cuprite (red copper oxide) (uniaxial [110] strain of +2%, laterally clamped) was studied in DFT-LDA, where its average electron effective mass equals 0.90 m₀. In the lab, unstrained Cu2O (cuprite, Pn-3m) shows an electron mass of 0.99 m_e.